Computed values

Al$_3$As$_2$Sb (space group P3m1); DFT (PBEsol) (remark: doubtful); average high-frequency dielectric constant 10.69; zero-frequency electronic refractive index (directional average) 3.270
zinc-blende CdTe (space group F-43m), uniaxially strained by +4.5% along [110]; r2SCAN meta-GGA (remark: doubtful); average high-frequency dielectric constant 7.621; directionally averaged lattice thermal conductivity κ$_L$ at room temperature 5.755 W m-1 K-1; κ$_l$,avg (300 K, no isotope scattering) 5.862 W m-1 K-1; zero-frequency electronic refractive index (directional average) 2.761; vs measured: unstrained CdTe (F-43m): electronic permittivity 7.21, thermal conductivity 5.28 W/(m K) (295 K, photopyroelectric diffusivity and effusivity), refractive index 2.69 (at 5000 nm)
KMgCuSe$_2$ (space group P2/c), at a pressure of 4 GPa; HLE16; average high-frequency dielectric constant 4.063; zero-frequency electronic refractive index (directional average) 2.016
Sc$_2$CuAgSe$_4$ (space group Cm), at a pressure of 6 GPa; DFT (PBEsol) (remark: doubtful); average high-frequency dielectric constant 13.29; zero-frequency electronic refractive index (directional average) 3.646
ZnCN2 (space group I-42d), -1.5% uniaxial strain along [110]; r2SCAN+D3(BJ)-ATM; average high-frequency dielectric constant 3.487; zero-frequency electronic refractive index (directional average) 1.867
AlGa$_2$PO$_7$ (space group Cm); r2SCAN+D4; average high-frequency dielectric constant 3.052; zero-frequency electronic refractive index (directional average) 1.747
Sr$_2$ZnPbTe$_4$ (space group P2/m); r2SCAN meta-GGA (remark: doubtful); average high-frequency dielectric constant 9.021; zero-frequency electronic refractive index (directional average) 3.003
BaSr$_3$Sn$_2$S$_8$ (space group C2); DFT (PBEsol); average high-frequency dielectric constant 5.361; zero-frequency electronic refractive index (directional average) 2.315
Rb$_2$LaBiSe$_4$ (space group P2/m); DFT (PBEsol); average high-frequency dielectric constant 6.821; zero-frequency electronic refractive index (directional average) 2.612
Ba3SrNb2O9 (space group P-3m1); EV93; average high-frequency dielectric constant 4.401; zero-frequency electronic refractive index (directional average) 2.098; signed birefringence (n$_ε$ − n$_ω$) -0.099
RbK₃Po₂ (space group P4̄m2, No. 115); DFT (PBEsol); average high-frequency dielectric constant 3.945; zero-frequency electronic refractive index (directional average) 1.986
Cd$_3$ZnSe$_4$ (space group P-43m), at a pressure of 10 GPa; r2SCAN meta-GGA; average high-frequency dielectric constant 6.407; zero-frequency electronic refractive index (directional average) 2.531; signed birefringence (n$_ε$ − n$_ω$) 0.000
Cs2Rb2AuBr3 (space group Cmmm); r2SCAN meta-GGA; average high-frequency dielectric constant 2.683; zero-frequency electronic refractive index (directional average) 1.638
SrPdO3 (space group C2/m), -1% biaxial strain in the (010) plane; r2SCAN+D3(BJ); average high-frequency dielectric constant 5.463; zero-frequency electronic refractive index (directional average) 2.337
YCa2SbO6 (space group R3); SG4; average high-frequency dielectric constant 3.927; zero-frequency electronic refractive index (directional average) 1.982; signed birefringence (n$_ε$ − n$_ω$) -0.027
KTlCl$_4$ (space group I4$_1$/a); r2SCAN meta-GGA; average high-frequency dielectric constant 2.895; zero-frequency electronic refractive index (directional average) 1.701
Cs$_2$SnBr$_3$ClI$_2$ (space group Fmm2); DFT (PBEsol) (remark: doubtful); average high-frequency dielectric constant 4.003; zero-frequency electronic refractive index (directional average) 2.001
CsInSe$_2$ (space group C2/c); r2SCAN+D3(BJ)-ATM; average high-frequency dielectric constant 4.078; zero-frequency electronic refractive index (directional average) 2.019
ZnIn$_2$SnP$_4$ (space group I-42m); DFT (PBEsol) (remark: doubtful); average high-frequency dielectric constant 12.09; zero-frequency electronic refractive index (directional average) 3.477
MgZn$_4$Te$_5$ (space group I-4); r2SCAN meta-GGA; average high-frequency dielectric constant 7.151; zero-frequency electronic refractive index (directional average) 2.674; signed birefringence (n$_ε$ − n$_ω$) -0.001
TiO$_2$(B) (space group C2/m), shear strain of +0.75% between the [001] and [010] directions; r2SCAN+D3(BJ)-ATM; average high-frequency dielectric constant 5.533; zero-frequency electronic refractive index (directional average) 2.352; vs measured: unstrained TiO2 (phase not stated): refractive index 2.584 (single crystal); unstrained TiO2 (rutile, P42/mnm): electronic permittivity 7
Li$_2$ThGeSe$_2$S$_2$ (space group P2/m); DFT (PBEsol) (remark: doubtful); average high-frequency dielectric constant 8.582; zero-frequency electronic refractive index (directional average) 2.930
Al$_2$PSb (space group Pmc2$_1$), uniaxially strained by +2.4% along [001]; r2SCAN meta-GGA (remark: doubtful); average high-frequency dielectric constant 9.065; zero-frequency electronic refractive index (directional average) 3.011
Na$_2$Ag$_2$Br$_3$I (space group C2); r2SCAN meta-GGA; average high-frequency dielectric constant 3.068; zero-frequency electronic refractive index (directional average) 1.752
RbKAu$_2$S$_2$ (space group Amm2); r2SCAN meta-GGA; average high-frequency dielectric constant 4.234; zero-frequency electronic refractive index (directional average) 2.058
AlGa3Se4 (space group C2); EV93; average high-frequency dielectric constant 9.107; zero-frequency electronic refractive index (directional average) 3.018
Mg$_2$Cd$_3$Se$_2$Te$_3$ (space group Imm2), at a pressure of 2 GPa; r2SCAN+D4; average high-frequency dielectric constant 5.998; zero-frequency electronic refractive index (directional average) 2.449
Ba$_2$CaCdC$_4$O$_{12}$ (space group Pm); r2SCAN+D4; average high-frequency dielectric constant 2.835; zero-frequency electronic refractive index (directional average) 1.684
9R-ZnS (space group R3m); PBEsol+U; average high-frequency dielectric constant 5.596; zero-frequency electronic refractive index (directional average) 2.366; signed birefringence (n$_ε$ − n$_ω$) 0.016; vs measured: ZnS (cubic, F-43m): refractive index 2.35 (at 633 nm, bulk, mean index); ZnS (phase not stated): electronic permittivity 5.07 (300 K); ZnS (wurtzite, P63mc): size of the birefringence 0.004 (single crystal, at 1400 nm)
BaMgS$_2$O$_8$ (space group R-3), +2.4% (10-10) biaxial strain, out-of-plane dimension fixed; r2SCAN+D3(BJ)-ATM; average high-frequency dielectric constant 2.575; zero-frequency electronic refractive index (directional average) 1.605
Na$_4$GaCl$_5$ (space group C2/m); DFT (PBEsol); average high-frequency dielectric constant 3.076; zero-frequency electronic refractive index (directional average) 1.754
Li$_2$BaCaAs$_2$ (space group P-3m1); DFT (PBEsol) (remark: doubtful); average high-frequency dielectric constant 10.02; directionally averaged lattice thermal conductivity κ$_L$ at room temperature 1.556 W m-1 K-1; lattice thermal conductivity perpendicular to the c axis at room temperature 1.841 W m-1 K-1; lattice contribution to the c-axis thermal conductivity at room temperature 0.985 W m-1 K-1; κ$_l$,avg (300 K, no isotope scattering) 1.570 W m-1 K-1; zero-frequency electronic refractive index (directional average) 3.166